{"compound": "TaCo3", "space_group": "P6_3/mmc", "system": "(0001) surface plane, t_film = 10.3 Å", "method": "PBEsol+DMFT", "max. long-lived d moment (PM state) [Bohr magnetons]": 0.535, "largest instantaneous d-shell moment m_inst [Bohr magnetons]": 1.508, "m*/m_band": 1.716}
{"compound": "epsilon-Ag3Sn", "space_group": "Pmmn", "system": "(100) surface plane, t_film = 7.2 Å", "method": "GGA-PBEsol", "E_surf [J/m^2]": 0.80}
{"compound": "Cs4HClBr2", "space_group": "P2/m", "system": "neutral bromine on the chlorine site (Br_{Cl}), 32-atom host supercell, chemical potentials taken from the elemental phases", "method": "PET-OMat-S (machine-learned potential)", "formation enthalpy [eV]": 0.46}
{"compound": "Cs2WOBr2Cl3", "space_group": "Fmm2", "method": "SCAN+rVV10", "remark": "doubtful: it includes the strain energy of another functional's geometry", "ΔE_mix vs. I4mm Cs2WOBr5 and I4mm Cs2WOCl5 [meV atom⁻¹]": 0.415}
{"compound": "Ir2HgO6", "space_group": "P-31m", "system": "neutral iridium self-interstitial (Ir_{i}), 27-atom host supercell", "method": "HSE", "remark": "doubtful: a missing or small moment may come from starting with too little spin, or none", "total magnetic moment per cell [Bohr magnetons]": 3.48, "largest on-site spin moment [Bohr magnetons]": 0.429}
{"compound": "Ta5W", "space_group": "P4/mmm", "system": "(110) surface plane, t_film = 6.9 Å", "method": "HSE", "density of states within about 0.2 eV of the Fermi energy [states/eV per atom]": 0.909}
{"compound": "LaPbO2Cl", "space_group": "P2_1/m", "system": "(010) surface plane, t_film = 8.2 Å", "method": "HSE", "CBM depth below vacuum [eV]": 1.59}
{"compound": "NiCu3", "space_group": "C2/m", "system": "neutral O interstitial, 32-atom cell, Ni-rich", "method": "r²SCAN", "formation enthalpy [eV]": 0.21}
{"compound": "Zr4CuP", "space_group": "P4/mcc", "system": "carbon incorporated on the phosphorus sublattice (C_{P}), on 1 of 4 sublattice sites", "method": "GGA-PBEsol", "density of states within about 0.4 eV of the Fermi energy [states/eV per atom]": 0.938}
{"compound": "TiNb2Ga4", "space_group": "I4/mmm", "system": "neutral vacancy on the gallium sublattice (V_{Ga}), 28-atom host supercell", "method": "SOGGA", "density of states within about 0.4 eV of the Fermi energy [states/eV per atom]": 0.545}
{"compound": "B2 WMo", "space_group": "Pm-3m", "system": "neutral Mo-on-W antisite, 32-atom cell", "method": "PBEsol+SOC", "density of states within about 0.4 eV of the Fermi energy [states/eV per atom]": 0.548}
{"compound": "CaMnIn5", "space_group": "P4/mmm", "system": "neutral In vacancy (12-fold site), 28-atom cell", "method": "r²SCAN", "average outward movement of the atoms coordinating the defect site [Å]": -0.014, "maximum change in position of a host atom [Å]": 0.044}
{"compound": "HfNi2Si2", "space_group": "I4/mmm", "system": "Pd substituting for Si, 25% Pd", "method": "rev-vdW-DF2", "density of states within about 0.4 eV of the Fermi energy [states/eV per atom]": 0.706}
{"compound": "YTlGeBr6", "space_group": "P312", "system": "(11-20) surface, 3.6 Å film", "method": "r²SCAN", "remark": "doubtful: the cell's symmetry or starting geometry may have kept it from a lower structure", "ionization potential (IP) [eV]": 6.76}
{"compound": "Ti2TaZn", "space_group": "P4/mmm", "method": "MACE-MPA-0 (machine-learned potential)", "min. optical phonon freq. at Γ (imag. as negative) [cm-1]": 129.7}
{"compound": "MgLaRu2Ge2", "space_group": "P4mm", "system": "silver incorporated on the ruthenium sublattice (Ag_{Ru}), on 1 of 8 sublattice sites", "method": "GGA-PBEsol", "density of states within about 0.4 eV of the Fermi energy [states/eV per atom]": 0.512}
{"compound": "PrRu4P12", "space_group": "Im-3", "system": "neutral phosphorus on the ruthenium site (P_{Ru}), 34-atom host supercell, chemical potentials taken from the elemental phases", "method": "GGA-PBEsol", "formation enthalpy [eV]": 2.88}
{"compound": "CaZn2P2", "space_group": "P-3m1", "system": "(10-11) surface plane, t_film = 6.1 Å", "method": "vdW-DF2", "ionization potential (IP) [eV]": 5.26, "lab value": "CaZn2P2 (P-3m1): ionisation energy = 5 eV (powder, photoelectron yield spectroscopy)"}
{"compound": "Sc3Ag2RhGe3", "space_group": "Amm2", "method": "HSE", "volume per atom [A^3/atom]": 17.8}
{"compound": "Ba4SbBr5", "space_group": "C2/m", "system": "(110) surface plane, t_film = 4.7 Å", "method": "HSE", "ionization potential (IP) [eV]": 4.15}
{"compound": "NbRu3Si2", "space_group": "P4/mmm", "system": "neutral ruthenium on the silicon site (Ru_{Si}), 24-atom host supercell, chemical potentials taken from the elemental phases", "method": "PET-OMat-S (machine-learned potential)", "formation enthalpy [eV]": 2.44}
{"compound": "K2TlVSe4", "space_group": "I-42m", "system": "(001) surface, 7.6 Å film", "method": "r²SCAN", "ionization potential (IP) [eV]": 5.69}
{"compound": "TaSe2", "space_group": "P-6m2", "system": "Sn substituting for Se (site 1 of 4), 1 in 32", "method": "BEEF-vdW", "remark": "doubtful: the cells may differ in a second way, such as a distortion that only some of them made, so their differences needn't come from the stated change", "ΔE_sub [eV]": 2.08}
{"compound": "CaRh3Sn2", "space_group": "P6mm", "method": "v2-sregTM", "density of states within about 0.4 eV of the Fermi energy [states/eV per atom]": 0.493}